First-principles data

At the r2SCAN+SOC level, neutral interstitial Te in CaIn2SnTe4 (P2/m, no. 10) (32-atom host supercell, chemical potentials taken from the elemental phases) (remark: doubtful: it includes the strain energy of another functional's geometry) shows a defect formation energy of 1.55 eV.
According to SOGGA, a Ga dopant on a Zn site (12-fold site) in Mg7YZn5 (C2, no. 5) (1 of 10 replaced) has a density of states within about 0.4 eV of the Fermi energy of 0.314 states/eV per atom.
According to DFT (PBEsol), a (110) thin film of TaPt5 (slab thickness ca. 14 Å, Miller indices {311} in the underlying cubic lattice, Pd substitution at the outermost Pt positions) has a work function φ of 4.94 eV.
At the GAM level, LiNb3O8 (P1, no. 1) shows a calculated widest gap in the density of states around E_F of 2.274 eV and a calculated ε(lowest unoccupied) − ε(highest occupied) of 2.274 eV. As measured, LiNb3O8 (P21/c) has a band gap of 3.76 eV (powder, diffuse reflectance).
At the r2SCAN meta-GGA level, a neutral Zn antisite on the La site (12-fold site) in La3ScZn4 (P4/mmm, no. 123) (supercell of 32 atoms) shows a density of states within about 0.4 eV of the Fermi energy of 0.866 states/eV per atom.
At the r2SCAN+SOC level, a neutral Ga monovacancy in Ba2RhPdGa (P4/nmm, no. 129) (30-atom host supercell, chemical potentials taken from the elemental phases) (remark: doubtful: it includes the strain energy of another functional's geometry) shows a defect formation energy of 2.53 eV.
According to HISS, a (100) slab of Rb2NiBr5 (I4mm, no. 107) (7.4 Å slab) has an ionisation energy of 7.42 eV.
According to PET-OMAD-S (machine-learned potential), Mg2AgInSe4 (Cm, no. 8) has an isotropic shear modulus μ (Hill approximation) of 12.73 GPa, an E_VRH of 34.88 GPa, a Poisson's ratio (Hill) of 0.370, a longitudinal sound velocity v_l (polycrystalline) of 3.675 km s⁻¹, a speed of sound (shear waves, polycrystal) of 1.668 km s⁻¹ and a Θ_D (elastic) of 187.5 K.
At the HSE03 level, the (110) surface of Ta2S3 (P21/m) (5.7 Å film) shows a calculated minimum direct band gap of 0.375 eV.
According to GAM, a neutral C interstitial in Sr2Au4ZnGe3 (P-4m2, no. 115) (supercell of 30 atoms) has a density of states within about 0.4 eV of the Fermi energy of 0.398 states/eV per atom.
According to r2SCAN meta-GGA, Co3PtPd (R3m) has a second-order elastic constant C13 of 127.8 GPa, a second-order elastic constant C33 of 378.6 GPa, a second-order elastic constant C44 of 68.99 GPa, a largest local magnetic moment (spin contribution) of 2.108 μB, a Poisson's ratio (Hill) of 0.315 and a longitudinal sound velocity v_l (polycrystalline) of 5.229 km s⁻¹.
At the DFT (PBEsol) level, Y substituting for Rh in WRh3 (P63/mmc) (1 in 18) shows a density of states within about 0.4 eV of the Fermi energy of 0.764 states/eV per atom.
At the HSE06 hybrid DFT level, a Cr dopant on a Cu site (site 1 of 2) in monoclinic Cu2SiS3 (x_Cr = 25%) shows a calculated widest gap in the density of states around E_F of 1.402 eV, a calculated ε(lowest unoccupied) − ε(highest occupied) of 1.402 eV, a total magnetization of the cell of 5 μB and a largest local magnetic moment (spin contribution) of 4.006 μB. When undoped Cu2SiS3 (Cc) is measured, the band gap is 2.56 eV (powder).
At the r2SCAN meta-GGA level, a W dopant on a Ti site in Cu3Au-type TiPt3 (1 of 8 replaced) shows an a of 3.925 angstrom, an average of the 12 shortest interatomic distances from the doping site of 2.766 angstrom and a per-atom volume change ΔV/V_0 of 0.277 %.
According to r2SCAN meta-GGA, a neutral Si monovacancy (site 1 of 2) in ordered Sn0.6Si0.4 (Imma, no. 74) (supercell of 30 atoms) has a maximum host-atom displacement of 2.440 angstrom.
According to r2SCAN meta-GGA, a neutral S monovacancy in ordered In0.5Al0.5S (I4/mcm, no. 140) (supercell of 32 atoms) has an average nearest-neighbor outward relaxation at the defect site of -0.224 angstrom and a maximum host-atom displacement of 0.228 angstrom.